{"formula": "PbMg5", "sg": "R32, No. 155", "case": "neutral vacant Pb site (Va_Pb), 24-atom cell, Mg-rich", "xc": "SevenNet-l3i5 (machine-learned potential)", "formation energy [eV]": 0.73}
{"formula": "MgCd2ZnO4", "sg": "Amm2", "xc": "HSE06@PBE", "calculated band gap [eV]": 2.05}
{"formula": "Ag5Eu", "sg": "P6/mmm, No. 191", "xc": "PBE", "net magnetic moment μ [μB/atom]": 1.19}
{"formula": "SnAl4SiO10", "sg": "Amm2, No. 38", "xc": "PBEsol", "volumetric mass density [g/cm³]": 4.241, "mean NN distance [Å]": 1.831, "unit-cell edge length a [Å]": 9.647, "b-axis lattice constant [Å]": 3.582, "lattice parameter c [Å]": 9.399, "average distance d_avg from Si to the 6 nearest atoms [Å]": 1.823}
{"formula": "NbTaY2O8", "sg": "C2, No. 5", "case": "substitutional Hf impurity at the Y site (Hf_Y) (site 1 of 2), 1 in 4", "xc": "PBE", "remark": "doubtful", "largest atomic spin magnetic moment [μB]": 0.659}
{"formula": "(110) CuIrBeLi surface", "sg": "F-43m, No. 216", "case": "3.9 Å film", "xc": "PBEsol", "surface energy γ [J m⁻²]": 1.38}
{"formula": "(100) InSc2YN4 surface", "sg": "I-4m2, No. 119", "case": "4.6 Å film", "xc": "revTPSS", "remark": "doubtful: it includes the strain energy of another functional's geometry", "surface energy γ [J m⁻²]": 0.99}
{"formula": "Si3C", "sg": "R3m, No. 160", "case": "substitutional Al impurity at the Si site (Al_Si) (next to 3 C), 1 in 21", "xc": "SCAN", "remark": "doubtful: it includes the strain energy of another functional's geometry", "energy of substitution [eV]": -1.47}
{"formula": "Sn3CaTe4", "sg": "Pm-3m, No. 221", "xc": "PBEsol", "remark": "doubtful", "G_Hill [GPa]": 25.68, "Young's modulus E in the Hill approximation [GPa]": 65.09, "ΔH_mix relative to SnTe (Fm-3m) and CaTe (Fm-3m) [meV atom⁻¹]": 13.62, "Poisson's ratio νH in the Hill approximation": 0.267, "speed of sound (longitudinal, polycrystalline) [km/s]": 3.664, "vt (polycrystal) [km/s]": 2.065}
{"formula": "(100) Ni4Pd surface", "sg": "C2/m, No. 12", "case": "10.8 Å film", "xc": "r2SCAN", "surface energy γ [J m⁻²]": 2.03}
{"formula": "GeBiSbTe4", "sg": "R3m, No. 160", "xc": "LDA", "hole effective mass mh* harmonically averaged over directions [m_0]": 0.059}
{"formula": "BN", "sg": "Fmm2, No. 42", "measured": "BN (F-43m): volume 5.91 Å³/atom (diffraction)", "xc": "rev-vdW-DF2", "volume per atom [Å^3/atom]": 9.0}